Simulation summary

We ran HSE06@PBE on ordered Ge0.3Si0.7 (space group Imm2, orthorhombic) ((001) in-plane biaxial strain of +1.5%) and found that its computed E_gap is 0.86 eV. Measurements on Ge0.3Si0.7 (alloy, amorphous) find an optical gap of 1.55 eV (film, hydrogenated (a-Si1-xGex:H), glow discharge).
We ran MACE-MPA-0 (machine-learned potential) on B2MnO6Zr (space group R-3, rhombohedral) and found that its bulk elastic modulus is 139 GPa.
We ran MACE-MPA-0 (machine-learned potential) on Cd7S2Se5 (space group R-3m) and found that its bulk elastic modulus is 61 GPa.
When ordered ZnTe0.5Se0.5 (space group P-4m2, tetragonal) (+1% biaxial strain in (100), no Poisson relaxation) is calculated with PBE (remark: without LO-TO splitting), the maximum zone-center phonon frequency (no LO-TO splitting) is 177 cm-1.
We ran PBE+D3(BJ) on S2Se6TaW3 (space group Pm, monoclinic) and found that its shortest bond length from S to its first coordination sphere is 2.425 angstrom and its distance from sulfur to the furthest atom in its first coordination sphere is 2.426 angstrom.
When CdMnSe2 (space group I-42d, tetragonal) is calculated with PBE, the density is 4.985 g/cm3, the mean distance to the closest neighbouring atom is 2.562 angstrom, the cell length a is 6.026 angstrom, the c-axis lattice parameter is 11.94 angstrom and the average distance from the Se site to its 4 nearest neighbors is 2.604 angstrom.
We ran PBE on cubic AlAs (uniaxial [001] strain of -2.4%) and found that its mh* (harmonic average over directions) is 0.240 mₑ, its total energy per atom referenced to zero strain is 3.017 meV per atom and its uniaxial stress (tension positive) is -1.645 GPa.
We ran LDA on Mn2Pd3Ni3 (space group P-4m2) and found that its DOS near EF (about ±0.2 eV) is 1.050 states/eV per atom, its degree of spin polarisation around EF is 7.76 % and its largest atomic spin magnetic moment is 3.327 Bohr magnetons.
We ran PBEsol on MoNiSi (space group F-43m) and found that its density is 7.136 g/cm3, its mean distance to the closest neighbouring atom is 2.399 angstrom, its cell length a is 5.541 angstrom and its average distance from the Mo site to its 4 nearest neighbors is 2.399 angstrom.
When N8Si3Ti3 (space group P-6, hexagonal) (lattice fixed to that of Ge3Si3N8) is calculated with PBE, the computed E_gap is 2.06 eV.
We ran PET-MAD-S 1.6 (machine-learned potential) on AsGa4P4Sb (space group R3m, rhombohedral) and found that its elastic stiffness coefficient c11 is 107.7 GPa, its elastic stiffness coefficient c12 is 57.78 GPa, its elastic stiffness coefficient c13 is 30.11 GPa, its elastic stiffness coefficient c33 is 121.1 GPa and its elastic stiffness coefficient c44 is -111.3 GPa.
When Fe2IrPd (space group P4/mmm, tetragonal) ((001) in-plane biaxial strain of -0.8%) is calculated with PET-OMat-S (machine-learned potential), the total energy per atom referenced to zero strain is 1.061 meV per atom and the avg. in-plane stress (+ = tension) is -1.623 GPa.
When FePd (space group P63/mmc, hexagonal) ((0001) in-plane biaxial strain of +2%) is calculated with TPSS, the net magnetization is 1.62 Bohr magnetons per atom. Experimentally, unstrained FePd (alloy, Fm-3m) has a saturation moment per atom of 1.685 μB (magnetic induction).
When kesterite Cu2ZnSnSe4 (space group I-4) is calculated with PET-OMat-S+D3(BJ) (machine-learned potential), the V/N is 22.9 Å³/atom. In experiments on Cu2ZnSnSe4 (I-42m), the volume is 22.93 Å³/atom (diffraction).
We ran PET-OMAD-S (machine-learned potential) on zinc-blende GaN (space group F-43m) (+0.8% uniaxial strain along [001]) (remark: without LO-TO splitting) and found that its maximum zone-center phonon frequency (no LO-TO splitting) is 530 cm-1. In the lab, unstrained GaN (F-43m) shows a highest zone-centre phonon of 552 cm⁻¹.
When MgCdS2 (space group P3m1) (+4.5% uniaxial strain along [11-20]) is calculated with HSE06@PBE, the computed E_gap is 2.71 eV.